Q: What does GGA-PBEsol give for GaAl5N6 in P31m?
A: The volume is 10.6 Å³/atom.

Task: estimate the DFT-LDA result for ordered Ge0.4Sn0.6 in R3m, no. 160 (biaxial ε∥ = +4.5%, (0001) plane).
Answer: volume 30.4 Å³/atom

Task: estimate the MS0 result for PtCu intermetallic in P4/nmm, no. 129.
Answer: volume 13.0 Å³/atom

Task: estimate the SevenNet-0 (machine-learned potential) result for SrTeF6 in Fm-3m, no. 225.
Answer: volume 23.1 Å³/atom

Task: estimate the HSE06 hybrid DFT result for the ruthenium platinum oxide RuPtO4 in Cmmm, no. 65 (at 6 gigapascals).
Answer: volume 10.3 Å³/atom

Task: estimate the GGA-PBEsol result for PbGe in P3m1.
Answer: volume 28.8 Å³/atom

Task: estimate the rMS-RPBEl result for ordered Ga0.5Al0.5N in P4/mmm, no. 123 (biaxial ε∥ = +1%, (100) plane).
Answer: volume 9.2 Å³/atom

Task: estimate the GGA-PBEsol result for RbLi2Bi intermetallic in Fm-3m, no. 225.
Answer: volume 25.9 Å³/atom

Q: What does r2SCAN meta-GGA give for the lithium strontium telluride Li2SrTe2 in P-3m1, no. 164?
A: The volume is 28.9 Å³/atom.

Q: What does LAK give for the barium indium oxide Ba3InO in Pm-3m, no. 221?
A: The volume is 35.0 Å³/atom.

Q: What does DFT-LDA give for Sr3Li3P2Sb in P-62m, no. 189?
A: The volume is 22.5 Å³/atom.

Task: estimate the MACE-MPA-0 (machine-learned potential) result for the cesium silver gold telluride Cs2AgAuTe2 in P-6m2, no. 187.
Answer: volume 38.6 Å³/atom

Task: estimate the SevenNet-0 (machine-learned potential) result for AlGa3N4 in Pmm2.
Answer: volume 11.4 Å³/atom

Task: estimate the r2SCAN meta-GGA result for the mercury zinc cadmium selenide Hg2ZnCd3Se6 in P1, no. 1.
Answer: volume 27.9 Å³/atom

Task: estimate the GGA-PBEsol result for ordered Hf0.75Zr0.25O2 in P2/m, no. 10.
Answer: volume 12.4 Å³/atom

Q: What does HSE06 hybrid DFT give for Ba2LaZrO6 in C2/m?
A: The volume is 16.8 Å³/atom.

Task: estimate the SCAN+rVV10 result for rock-salt CdS in Fm-3m (+2% biaxial strain in the (001) plane).
Answer: volume 20.6 Å³/atom
Experiment gives unstrained CdS (F-43m) a volume of 24.81 Å³/atom (diffraction).

Q: What does r²SCAN+D3(BJ) give for rhombohedral NbKO3 in R3m, no. 160 (biaxial ε∥ = -1%, (11-20) plane)?
A: The volume is 12.7 Å³/atom.
In experiments on unstrained NbKO3 (P4mm), the volume is 12.98 Å³/atom (diffraction).

Q: What does DFT-LDA give for In4ZnAs4S in R3m, no. 160?
A: The volume is 26.0 Å³/atom.

Q: What does HSE06 hybrid DFT give for NiAs-type SnIr in P6_3/mmc, no. 194 (at 1.5 gigapascals)?
A: The volume is 19.1 Å³/atom.
As measured, SnIr (P63/mmc) at ambient pressure has a volume of 19.05 Å³/atom (diffraction).

Task: estimate the optB86b-vdW result for the vanadium gallium carbide V2GaC in P6_3/mmc, no. 194 (biaxial ε∥ = +3%, (0001) plane).
Answer: volume 12.2 Å³/atom

Task: estimate the vdW-DF3-opt1 result for Ru2CaGeAs in I4mm, no. 107.
Answer: volume 17.8 Å³/atom

Task: estimate the PET-MAD-S 1.6 (machine-learned potential) result for the cadmium tin sulfide Cd4SnS5 in I4/mmm, no. 139.
Answer: volume 20.9 Å³/atom

Task: estimate the MACE-MPA-0 (machine-learned potential) result for Be2PN3 in Cmc2_1, no. 36 (-0.75% axial strain in the [001] direction).
Answer: volume 7.9 Å³/atom